Calculated properties

## CaSb in P6_3/mmc, no. 194, +1.5% biaxial strain in the (0001) plane
HSE06 results
volume: 33.4 Å³ per atom

## TlCoCrO6 in P312
PBEsol results
volume: 10.8 Å³ per atom

## Nb3GaN in Cmcm, no. 63
PBEsol results
volume: 14.2 Å³ per atom

## B-Ta2O5 in C2/c, +0.75% uniaxial strain along [100]
MACE-MPA-0 (machine-learned potential) results
volume: 12.4 Å³ per atom
expt.: unstrained Ta2O5 (Pmmm): volume 12.73 Å³/atom (diffraction)

## InMn4NiSe8 in F-43m, no. 216
vdW-DF2 results
remark: doubtful
volume: 24.0 Å³ per atom

## W3Pt in Pm-3n, no. 223, -1% biaxial strain in the (001) plane
TM results
volume: 15.4 Å³ per atom

## In3Ga4Sb6As in Cm, no. 8
r²SCAN results
volume: 30.5 Å³ per atom

## MgSiCl6 in R-3, no. 148
HSE06 results
volume: 21.4 Å³ per atom

## ScPt2Ni in I4/mmm
rev-vdW-DF2 results
volume: 15.0 Å³ per atom

## SrCa3Ir2Ag2N2 in Fmmm
r²SCAN results
volume: 20.0 Å³ per atom

## CaSc2Zn6 in P6/mmm, no. 191
PBEsol results
volume: 17.7 Å³ per atom

## TiMoCo6 in P-6m2, at 4 GPa
EAM (force field) results
volume: 12.1 Å³ per atom

## C8H6N2S6 in P2_1/c, no. 14, at 0.5 GPa
rVV10 results
volume: 12.9 Å³ per atom
expt.: C8H6N2S6 (P21/c) at ambient pressure: volume 13.60 Å³/atom (150 K, diffraction)

## NbPd7 in Fm-3m, at 3 GPa
LAK results
volume: 16.0 Å³ per atom

## MnZnF4 in P1, no. 1
HSE06 results
remark: not the ground state
volume: 12.3 Å³ per atom

## ScIn2Ga2N5 in Immm, no. 71
r²SCAN results
volume: 11.2 Å³ per atom